First-principles data

GGA-PBEsol predicts that tetragonal TaScO4 in I-4m2, No. 119 has a mean atomic volume of 13.1 A^3/atom.
vdW-DF-cx predicts that the MnP-type WP(001) surface (slab thickness = 12.5 Å) has a density of states within about 0.2 eV of the Fermi energy of 0.541 states/eV per atom.
r²SCAN predicts that cubic ordered In0.75Ga0.25Sb in P-43m, No. 215 has a formation energy of -0.23 eV per atom.
GGA-PBEsol predicts that a neutral missing As atom (site 3 of 3) in rhombohedral Ga3In3PAs5 in R3, No. 146 (vs. pure elements, 24 atoms/cell) has a formation energy E_f of 2.78 eV.
SevenNet-0+D3(BJ) (machine-learned potential) predicts that rhombohedral ordered In0.5Ga0.5S0.5Se0.5 in R3m, No. 160 has a bulk modulus B0 of 30 GPa.
PET-OMat-S (machine-learned potential) gives the L12 Zn3Ti(111) surface in Pm-3m, No. 221 (slab thickness = 6.7 Å) an E_surf of 1.36 J/m^2.
HSEsol gives neutral O at an interstitial site in rhombohedral ordered Sc0.8In0.2N in R-3m, No. 166 (supercell size: 30 atoms) a theoretical largest gap near EF of 1.776 eV and a theoretical E_LUMO − E_HOMO of 1.776 eV.
Experimentally, K (Im-3m) has a work function of 2.29 eV (polycrystal, photoelectric effect). PBE+D3(BJ) predicts that the hcp K(0001) surface (slab thickness = 11.7 Å) has an electron work function of 2.44 eV.
GGA-PBEsol predicts that orthorhombic ordered In0.25Ga0.75P0.5Sb0.5 in Fmm2, No. 42 has a formation energy of -0.16 eV per atom.
GGA-PBEsol predicts that a neutral Zr antisite on the Hf site (site 2 of 2) in tetragonal ordered Hf0.75Zr0.25O2 in I-42m, No. 121 (vs. pure elements, 48 atoms/cell) (remark: doubtful: it includes the strain energy of another functional's geometry) has a formation energy E_f of 0.28 eV.
GGA-PBEsol gives cubic ordered HgTe0.25Se0.75 in P-43m, No. 215 a mean atomic volume of 30.4 A^3/atom.
r²SCAN gives a P-for-Ge substitution in cubic WGe in P213, No. 198 (6.25% P doping) an a-axis lattice constant of 4.963 angstrom, an average of the 13 shortest interatomic distances from the doping site of 2.825 angstrom and a relative change in volume per atom of -0.441 %.
In the lab, bulk ZnO (phase not stated) shows a band gap of 3.37 eV (intrinsic ZnO). HSE06 predicts that the rock-salt ZnO(110) surface in Fm-3m, No. 225 (slab thickness = 15.1 Å) has a theoretical band-gap energy of 1.68 eV.
LDA predicts that a sheet of NbWS2Se2 in Cm (2 layers) has a density of states within about 0.2 eV of the Fermi energy of 0.630 states/eV per atom.
PET-OMat-S (machine-learned potential) gives the MnP-type PtSi(001) surface (slab thickness = 11.8 Å) an E_surf of 1.38 J/m^2.
GGA-PBE gives the orthorhombic ordered NbAs0.5P0.5(010) surface in Imm2, No. 44 (slab thickness = 5.1 Å) (remark: doubtful: it includes the strain energy of another functional's geometry) an E_surf of 2.46 J/m^2.
GGA-PBEsol gives the (11-20) surface of TaNbN2 in P-6m2 (5.9 Å film) an electron work function of 3.98 eV.
GGA-PBE gives the (0001) surface of Mn3Sn in P63/mmc (8.5 Å film) a density of states within about 0.2 eV of the Fermi energy of 1.090 states/eV per atom, an electron spin polarization in an energy window around EF of -2.87 % and a largest local spin magnetic moment μ_spin of 2.600 Bohr magnetons.
rev-vdW-DF2 gives an isolated sheet of CdI2-type MnI2 (number of layers: 2) (remark: not the ground state) a mean distance to the closest neighbouring atom of 2.890 angstrom, a vertical distance between the top and bottom atoms of 10.12 angstrom and an average interlayer spacing of 6.797 angstrom.
PBE+D3 gives an isolated sheet of 1T-SnSe2 in P-3m1, No. 164 (1 ML) an E_vac − E_VBM of 6.23 eV.
Experimentally, the (110) surface of InP (F-43m) has an ionisation energy of 5.69 eV (zincblende, (110) face, 300 K, photoemission). r²SCAN gives the zinc-blende InP(110) surface (slab thickness = 18.7 Å) an E_vac − E_VBM of 5.41 eV.
r²SCAN predicts that the tetragonal Ni2B(100) surface in I4/mcm, No. 140 (slab thickness = 9.8 Å) has a density of states within about 0.2 eV of the Fermi energy of 0.679 states/eV per atom.
GGA-PBE gives a neutral Cd antisite on the Mg site (site 2 of 3) in monoclinic CdMg5O6 in C2/m, No. 12 (supercell size: 36 atoms) an average outward displacement of the defect's nearest neighbors of 0.124 angstrom and a largest atomic shift in the host crystal of 0.174 angstrom.
GGA-PBE gives a Ga-for-In substitution in hexagonal BiInNi3 in P-6m2, No. 187 (1 out of 6) an a-axis lattice constant of 4.317 angstrom, a unit-cell parameter c of 5.163 angstrom, an average of the 8 shortest interatomic distances from the doping site of 2.649 angstrom and a relative change in volume per atom of -1.086 %.
PET-OMAD-S (machine-learned potential) predicts that trigonal Ba2OS in P3m1, No. 156 has a mean atomic volume of 33.0 A^3/atom.
In experiments on Ti2MgO5 (Cmcm), a = 3.745, b = 9.728, c = 9.99 Å (diffraction, on the paper's own axes). GGA-PBE gives karrooite (Ti2MgO5) an a-axis lattice constant of 3.755 angstrom, a lattice parameter b of 9.814 angstrom and a unit-cell parameter c of 10.12 angstrom.
GGA-PBE gives the rhombohedral SnMgCTe(11-20) surface in R3m, No. 160 (slab thickness = 5.8 Å) an E_surf of 0.12 J/m^2.
r2SCAN+rVV10 predicts that a Se-for-Sb substitution (site 2 of 6) in rhombohedral Ga7AsSb6 in R3m, No. 160 (5.56% Se doping) has a density of states within about 0.4 eV of the Fermi energy of 0.085 states/eV per atom.
As measured, Ag (Fm-3m) has a mean surface energy of 1.14 J/m² (crystal-vapor). MACE-MPA-0 (machine-learned potential) predicts that the (0001) surface of hcp Ag in P63/mmc (21.1 Å film) has an E_surf of 0.70 J/m^2.
GGA-PBE gives a neutral missing O atom (site 5 of 7) in orthorhombic Ti2Pb4Sb2O13 in Imm2, No. 44 (supercell size: 42 atoms) an average outward displacement of the defect's nearest neighbors of -0.012 angstrom and a largest atomic shift in the host crystal of 0.362 angstrom.
GGA-PBE gives monoclinic GeSiN2O in Cc, No. 9 (remark: doubtful) a directionally averaged hole effective mass (harmonic mean) of 5.685 m_e.
GGA-PBEsol predicts that orthorhombic Bi3Al2Ga in Imm2, No. 44 has a mean atomic volume of 31.9 A^3/atom.